DFT results

| crystal | symmetry | case | functional | remark | result | experiment |
|---|---|---|---|---|---|---|
| Ac4 As1 Na1 Te4 | R-3m, No. 166 | (0001) surface plane, another cut | DFT-r2SCAN | - | surface energy γ 0.45 J m-2 | - |
| 20 µm of 3C-GaN, doped to 2e15 cm⁻³ | - | - | Quantum ESPRESSO (PBE) | - | reverse bias at breakdown 1440 V; tunneling current density at breakdown (log10) -6.30 A/cm²; electron drift velocity at breakdown 1.38 10⁷ cm/s | - |
| lutetium oxysulphide | P-3m1, No. 164 | - | DFT-r2SCAN | - | calculated minimum vertical gap between the valence and conduction bands 3.57 eV | optical gap 4.48 eV (at an unstated temperature, by diffuse reflectance, on a powder) |
| zirconium mercury hydride Zr₂HgH₂ | I4/mmm, No. 139 | (001) surface plane | r2SCAN+rVV10 | - | surface energy γ 1.99 J m-2 | - |
| LiBiMgCl6 | P312 | - | r2SCAN+rVV10 | - | atomic volume 23.9 Å³/atom | - |
| Ga-doped Si (1×10¹³ cm⁻³) under +0.6% strain | - | - | VASP (PBEsol) | - | E_bind 39.0 meV; carrier freeze-out point 46.2 K | - |
| TiN/HfO₂/SiO₂ (t_HfO₂ = 1.2 nm, t_SiO₂ = 0.4 nm, 2 C + 1 N in the O plane) | - | - | DFT-PBEsol | - | ideal work of separation 8.67 J m-2 | - |
| AlRh3V4O16 | C2/m | Si on V's site | r2SCAN, against HSE06's band edges | - | energy of the defect's acceptor level (E_VBM = 0) 1.14 eV; energy separation between the deepest defect level and the nearest band edge 1.14 eV | - |
| DyCoSi3 | P-6m2 | (10-10) surface, no spin | DFT-r2SCAN | - | surface energy γ 1.53 J m-2 | - |
| Fe₂AlB₂ MAB phase | - | - | DFT-r2SCAN | - | theoretical density 5.88 g/cm³; energy relative to competing phases -62 meV/atom; atomisation energy per atom 5.37 eV per atom; density of states at the Fermi level 0.13 per eV per atom | - |
| Sr2CuFeO5 | Pmmm | - | r2SCAN+U | - | theoretical density 5.53 g/cm³; energy relative to competing phases 19 meV/atom; density of states at the Fermi level 0.10 per eV per atom | - |
| dilithium sulfate | Fd-3m, No. 227 | - | DFT-r2SCAN | - | net spin moment 0.00 μ_B/atom | - |
| iridium antimonide Ir₂Sb | Fd-3m, No. 227 | (211) surface plane, another cut | DFT-PBE | perhaps lowered by a distortion | surface energy γ 0.18 J m-2 | - |
| lanthanum sulfofluoride | P4/nmm, No. 129 | (001) surface plane | r2SCAN+rVV10 | - | valence band maximum below the vacuum level 6.60 eV | - |
| Cl–Si–Si(O)–Cl surface dimer (ε = −1%) | - | - | DFT-PBE | - | combined strain and steric hindrance energy 1.12 eV per dimer; ionization energy (IE) 5.63 eV | - |
| LaRu intermetallic | Pm-3m, No. 221 | - | DFT-r2SCAN | - | atomic volume 22.4 Å³/atom | - |
| Li2CdCl4 | I-42m | no spin | DFT-r2SCAN | - | E_form -1.73 eV per atom | - |
| La₃Rh₂Cu₂Zn₄ intermetallic | Immm, No. 71 | - | DFT-r2SCAN | - | E_form -0.46 eV per atom | - |
| Si: silicon with 1 C, 1 P and 1 H added, and 1 Si removed, in charge state +2, structure edbccf | - | - | DFT-r2SCAN | - | ΔE vs. initial structure -2.44 eV | - |
| Ba3Mg2 | P4/mbm | - | DFT-PBEsol | - | theoretical density 3.39 g/cm³; density of states at the Fermi level 1.28 per eV per atom | - |
| elpasolite Rb2NaYF6 | Fm-3m | - | DFT-r2SCAN | - | atomic volume 17.2 Å³/atom | volume 17.59 Å³/atom (diffraction) |
| Ni₂ZrAl intermetallic | P6₃/mmc, No. 194 | (10-11) surface plane, no spin | DFT-r2SCAN | - | surface energy γ 2.29 J m-2 | - |
| platinum bismuth phosphide Pt₆Bi₂P | I4/mmm, No. 139 | - | DFT-PBE | - | E_form -0.25 eV per atom | - |
| ⅔ N + ⅓ Cl on diamond (111) at −2% strain | - | - | DFT-PBEsol | - | grafting energy 0.793 eV per site | - |
| lithium beryllium oxide Li₂BeO₂ | I-42d, No. 122 | - | GW (G0W0 from r2SCAN) | - | calculated energy band gap 9.05 eV | - |
| Ni2ZnGe | P21 | (100) surface | PET-MAD, on a structure that it relaxed and DFT didn't | - | MLIP adsorption energy E_ads of H at the MLIP-relaxed geometry -0.35 eV; CH₃ adsorption energy from relaxation with a machine-learned potential 0.56 eV; ΔE_ads(H) − ΔE_ads(CH₃) (MLIP energies, MLIP-relaxed geometry) -0.91 eV | - |
| magnesium-doped GaP with a dopant concentration of 10^15.6 cm⁻³, annealed at 475 °C after growth at 800 °C, an anion share of 0.5 and a hydrogen partial pressure of 10^−1 bar | - | - | Our DFT code (r2SCAN) | an upper limit | log₁₀(compensating charge density/cm⁻³) 12 | - |
| Ba₄Pd₁₁Cd₂ intermetallic | R-3m, No. 166 | - | DFT-r2SCAN | - | E_form -0.50 eV per atom | - |
| lithium magnesium titanium nitride Li₂MgTi₂N₄ | R-3m, No. 166 | - | DFT-r2SCAN | - | net spin moment 0.00 μ_B/atom | - |
| ThIr₃Sn₂ intermetallic | P6/mmm, No. 191 | (0001) surface plane | r2SCAN+rVV10 | - | surface energy γ 0.99 J m-2 | - |
| PrRuSn intermetallic | Pnma, No. 62 | - | DFT-r2SCAN | - | theoretical density 8.70 g/cm³; energy relative to competing phases 58 meV/atom; density of states at the Fermi level 0.58 per eV per atom | - |
| CaPtZn intermetallic | Pnma, No. 62 | (101) surface plane | DFT-r2SCAN | - | work function Φ 2.86 eV | - |